Task: estimate the DFT (r2SCAN) result for Hf3Al3C5 in P63/mmc.
Answer: mean atomic volume 11.9 Å³ per atom

Q: What does DFT (r2SCAN) give for Sr2CaTi3Pd6Sb6 in No. 156?
A: The mean atomic volume is 23.0 Å³ per atom.

As measured, LaS (Fm-3m) has a volume of 24.24 Å³/atom (diffraction).
Task: estimate the DFT (r2SCAN) result for lanthanum monosulfide (LaS) in No. 194.
Answer: mean atomic volume 26.3 Å³ per atom

Q: What does r2SCAN+rVV10 give for Ba6HfTe4S6 in No. 147?
A: The mean atomic volume is 31.7 Å³ per atom.

Q: What does DFT (r2SCAN) give for In7Te in No. 225?
A: The mean atomic volume is 28.0 Å³ per atom.

Experimentally, Na3NbO4 (C2/m) has a volume of 12.25 Å³/atom (300 K, diffraction).
Q: What does r2SCAN+rVV10 give for sodium orthoniobate (Na3NbO4) in No. 12?
A: The mean atomic volume is 11.9 Å³ per atom.

Q: What does DFT (r2SCAN) give for TaMo2 in P-3m1?
A: The mean atomic volume is 16.3 Å³ per atom.

In experiments on PbZrO3 (Pbam), the volume is 14.25 Å³/atom (300 K, diffraction).
Task: estimate the DFT (r2SCAN) result for rhombohedral lead zirconate in No. 161.
Answer: mean atomic volume 14.6 Å³ per atom

Task: estimate the DFT (r2SCAN) result for BiSb3 in No. 166.
Answer: mean atomic volume 32.9 Å³ per atom

Task: estimate the DFT (r2SCAN) result for strontium hexaaluminate (SrAl12O19) in No. 186.
Answer: mean atomic volume 9.2 Å³ per atom

In experiments on InTaO4 (P2/c), the volume is 11.98 Å³/atom (diffraction).
Q: What does DFT (r2SCAN) give for indium tantalate (InTaO4) in No. 109?
A: The mean atomic volume is 12.3 Å³ per atom.

Q: What does rev-vdW-DF2 give for Sb2O2ClF in No. 2?
A: The mean atomic volume is 19.3 Å³ per atom.

Task: estimate the r2SCAN+U result for FeAlBP3O12 in No. 174.
Answer: mean atomic volume 11.1 Å³ per atom

Task: estimate the r2SCAN+rVV10 result for Sr3PdO4 in No. 62.
Answer: mean atomic volume 15.5 Å³ per atom

Q: What does DFT (PBEsol) give for RaThHg2Tl2 in No. 187?
A: The mean atomic volume is 30.4 Å³ per atom.

Task: estimate the DFT (r2SCAN) result for YHfN2Cl in P3m1.
Answer: mean atomic volume 17.5 Å³ per atom